We ran HSE06@PBE on BiGaO3 (space group I4/mcm) (at 9 GPa) and found that its theoretical band gap is 2.5 eV.
When D022 VPd3 (lattice fixed to that of TaPd3) is calculated with revTPSS, the theoretical band gap is 0.0 eV.
We ran HSE06@PBE on ordered Cs0.5K0.5GeBr3 (space group Pm) and found that its theoretical band gap is 3.9 eV.
We ran vdW-DF-cx on lead titanate (space group Pm-3m) (at a pressure of 20 GPa) and found that its theoretical band gap is 1.5 eV.
When PbZrO3 (space group Amm2) (+2.4% biaxial strain in the (001) plane) is calculated with HSEsol, the theoretical band gap is 3.6 eV.
When HfMoSi4 (space group Cmme) is calculated with LDA (VWN), the theoretical band gap is 0.0 eV.
When B2 WMo (space group Pm-3m) is calculated with vdW-DF-C09, the theoretical band gap is 0.0 eV.
We ran WC on ordered Sn0.5Si0.5O2 (space group F-43m) and found that its theoretical band gap is 2.7 eV.
When ordered Sn0.75Ge0.25O2 (space group C2/m) (-4.5% [100] uniaxial strain, lateral dimensions fixed) is calculated with GGA-PBEsol, the theoretical band gap is 0.8 eV.
We ran GGA-PBE on NbMoSSe3 (space group P3m1) (+1% uniaxial strain along [1-100]) and found that its theoretical band gap is 0.0 eV.
We ran GGA-PBE on H2PbFe2As2O10 (space group C2/m) (-1% biaxial strain parallel to (100)) and found that its theoretical band gap is 0.0 eV.
We ran HSE on ordered HgS0.75Te0.25 (space group Cm) (at a pressure of 4 GPa) and found that its theoretical band gap is 0.3 eV.
We ran HSE06@PBE on ordered Cd0.25Hg0.25Zn0.5S (space group P3m1) and found that its theoretical band gap is 1.7 eV.
When B20 nickel monosilicide (-1% uniaxial strain parallel to [001]) is calculated with GGA-PBE, the theoretical band gap is 0.0 eV. As measured, unstrained NiSi (Pnma) has a band gap of 0 eV (a metal, no gap).
When tetragonal WO3 (space group P4/ncc) is calculated with PBE0@PBE, the theoretical band gap is 3.0 eV. In experiments on WO3 (P21/c), the band gap is 2.8 eV (n-type).
We ran HSE06@PBE on a two-dimensional (2D) nanosheet of thallium gallium disulfide (lattice fixed to that of TlGaSe2) and found that its theoretical band gap is 1.5 eV.
We ran TPSS on Ti3NbCo12 (space group Cmmm) (-2.25% biaxial strain parallel to (010)) and found that its theoretical band gap is 0.0 eV.
When CaHf2Pb2 (space group P4/nmm) is calculated with revPBE, the theoretical band gap is 0.0 eV.
When WMo5N6 (space group C2/m) ([100]–[001] shear strain: +3.38%) is calculated with GGA-PBE, the theoretical band gap is 0.0 eV.
When Lu2Si3N4O3 (space group P-421m) (lattice fixed to that of La2Si3N4O3) is calculated with PBE0, the theoretical band gap is 4.5 eV.
When TaZrC2 (space group R-3m) is calculated with AM05, the theoretical band gap is 0.0 eV.
When sodium indate (space group R-3m) (+0.8% biaxial strain parallel to (0001)) is calculated with HSE06@PBE, the theoretical band gap is 3.2 eV. Experiment gives unstrained NaInO2 (rhombohedral delafossite, R-3m) a band gap of 3.9 eV (powder, diffuse reflectance spectroscopy).
When Cd3SnTe4 (space group R3m) (lattice fixed to that of SnGe3Te4) is calculated with HSEsol, the theoretical band gap is 0.0 eV.
When BaAg2S2 (space group P-3m1) is calculated with AM05, the theoretical band gap is 0.9 eV.